DFT results

r2SCAN+SOC gives a KTlI2(11-20) slab [R-3m] (7.4 Å thick film) (remark: doubtful: it includes the strain energy of another functional's geometry) a γ_surf of 0.19 J m-2.
PET-OMat-S (machine-learned potential) gives a V4Cr2Mn3(10-11) slab [P-3m1] (12.6 Å thick film) a γ_surf of 3.13 J m-2.
r2SCAN meta-GGA predicts that a neutral Ta vacancy in Ta4CoSi [P4/mcc] (24-atom cell) has an electronic density of states near the Fermi level (within about 0.4 eV) of 0.724 states/eV per atom.
PET-MAD-S 1.6 (machine-learned potential) predicts that Ga8N2As3PSb2 [C2] has a K0 of 78 GPa.
PET-OMat-S (machine-learned potential) predicts that Ti2Co2Cu [P4/mbm] has a C44 of 58.08 GPa, a Poisson's ratio (Voigt–Reuss–Hill average) of 0.346, a polycrystalline longitudinal sound velocity of 5.674 km s⁻¹, a vt (polycrystal) of 2.751 km s⁻¹ and a Debye temperature (elastic) of 388.9 K.
DFT (PBEsol) predicts that a PdIn4(101) slab [P4/nbm] (8.5 Å thick film) has a mean nearest-neighbour (NN) spacing of 2.723 Å, a z_max − z_min of the slab's atomic positions of 7.122 Å and a smallest interatomic separation of 2.686 Å.
r2SCAN meta-GGA predicts that a Rb2PdF6(111) slab [Fm-3m] (9.9 Å thick film) has an electron affinity (EA) of 4.53 eV.
DFT (PBEsol) predicts that a BaCaCdPAs(100) slab [Cmc21] (8.7 Å thick film) has a γ_surf of 0.90 J m-2.
SevenNet-l3i5 (machine-learned potential) gives a germanium substitutional on aluminum (next to 6 Al, 4 Cu and 4 Rh) in RhCu2Al3 [P4/mmm] (1 in every 12 substituted) a ΔE_sub of 1.09 eV.
r2SCAN meta-GGA gives PtPd12In3 [P4/mmm] an electronic density of states near the Fermi level (within about 0.4 eV) of 0.890 states/eV per atom.
r2SCAN+rVV10 gives SrCo2GeP [I4mm] a calculated energy band gap of 0.00 eV.
r2SCAN meta-GGA predicts that a FeCoPt(100) slab [Imm2] (3.9 Å thick film) has a magnetization M of 1.89 μ_B/atom.
r2SCAN-L gives a manganese substitutional on niobium in A15 Nb3Si [Pm-3n] (1 in every 24 substituted) an electronic density of states near the Fermi level (within about 0.4 eV) of 1.036 states/eV per atom.
r2SCAN meta-GGA gives a calcium substitutional on strontium in BaSrPtZn [R3m] (1 in every 7 substituted) an electronic density of states near the Fermi level (within about 0.4 eV) of 0.697 states/eV per atom.
DFT (PBEsol) gives a Co3Pt2Ni4(110) slab [C2/m] (9.7 Å thick film) a γ_surf of 2.72 J m-2.
HSE06 hybrid DFT predicts that a titanium substitutional on strontium in SrHfO3 (strontium hafnate) [Pnma] (1 in every 8 substituted) has a calculated maximum bandgap in the neighbourhood of the Fermi energy of 2.952 eV, a calculated energy gap between occupied and unoccupied states of 2.459 eV, a net magnetic moment of the simulation cell (spin only) of 2 μB and a max. atomic spin moment ms of 1.530 μB. Experimentally, SrHfO3 (Pnma) has a band gap of 6.1 eV (film, spectroscopic ellipsometry).
r2SCAN meta-GGA gives LaYAg2 [P4/mmm] a lattice parameter a of 3.699 Å, a c lattice constant of 7.514 Å, a crystal density of 7.164 g cm⁻³, a mean nearest-neighbour (NN) spacing of 3.166 Å and a smallest interatomic separation of 3.108 Å.
DFT (PBEsol) gives a nickel substitutional on arsenic (8-fold site) in NbAs2 (niobium diarsenide) [C2/m] (1 in every 24 substituted) a ΔE_sub of 2.34 eV.
DFT (PBEsol) predicts that the (110) surface of hafnon (hafnium silicate) (4.6 Å thick film) has a γ_surf of 1.38 J m-2.
PBEsol+DMFT gives Ni3AuSn2Sb [P1] a maximum dynamically screened moment of a d shell in the paramagnetic state of 0.058 μB, a largest unscreened (instantaneous) d-shell local moment of 0.967 μB and a mass enhancement factor of 1.215.
DFT (PBEsol) predicts that the (11-20) surface of Ir2Co3Ag [P3m1] (4.0 Å film) has a magnetization M of 1.10 μ_B/atom.
HSE06+D3(BJ) gives an antimony substitutional on platinum (next to 3 Pt and 3 Te) in Pt2Te3 [R-3m] (1 in every 16 substituted) a ΔE_sub of 1.47 eV.
r2SCAN meta-GGA predicts that LiTaRuSi [F-43m] has an electron effective mass of 0.35 m0.
DFT-LDA gives a neutral selenium-site vacancy (next to 3 Sn) in TaSn3S4Se4 [P2/m] (vs. pure elements, 24 atoms/cell) (remark: doubtful: it includes the strain energy of another functional's geometry) a ΔEf of 1.61 eV.
DD-r2SCANH predicts that S substituting for Cl in ZrCl2I2 [P2/c] (1 in 12) has a calculated energy gap between occupied and unoccupied states of 2.225 eV, a net magnetic moment of the simulation cell (spin only) of 1 μB and a max. atomic spin moment ms of 0.410 μB.
r2SCAN+D3(BJ) gives a neutral Ti vacancy in Ti2Pd5 [P-1] (28-atom cell) an electronic density of states near the Fermi level (within about 0.4 eV) of 0.678 states/eV per atom.
DFT (PBEsol) gives a Mg2CdTe3(010) slab [Cc] (20.5 Å thick film) an electron affinity (EA) of 3.78 eV.
r2SCAN+rVV10 gives Co substituting for Cu in WPt9Cu2 [P4/mmm] (1 in 8) (remark: doubtful) a net magnetic moment of the simulation cell (spin only) of 3.564 μB.
DFT (PBEsol) predicts that RuCo4In3 [P4/mmm] has an atomic volume of 14.0 Å3/atom.
r2SCAN+D3(BJ)-ATM gives a two-dimensional structure of Sb2OSSe [C2/m] (2-layer slab) a cleaving energy of 0.37 J m-2.
r2SCAN+D3(BJ) predicts that a gold substitutional on mercury in HgO (mercury(II) oxide) [P3221] (1 in every 12 substituted) has a lattice parameter a of 3.571 Å, a c lattice constant of 8.713 Å and an atomic volume change ΔΩ/Ω0 of -1.675 %.
WC predicts that neutral gallium on the platinum site in SrPtGa6 [P4/mmm] (periodic cell with 32 atoms) (remark: doubtful) has an electronic density of states near the Fermi level (within about 0.4 eV) of 0.263 states/eV per atom.